| Formula | Symmetry | Case | Functional | Volume [Å³ per atom] | measured |
|---|---|---|---|---|---|
| C12H12N2Se2 | P-1 | at 3 GPa | HSE06+D3 | 9 | - |
| NaLu2NbO6 | R3 | R3 order with 75% unlike pairs | GGA-PBEsol | 13 | - |
| WSe3O12 | C2 | +1% uniaxial strain along [001] | r²SCAN | 10 | - |
| rock-salt CdS | - | -3% biaxial strain in the (110) plane | GGA-PBEsol | 19 | unstrained CdS (F-43m): volume 24.81 Å³/atom (diffraction) |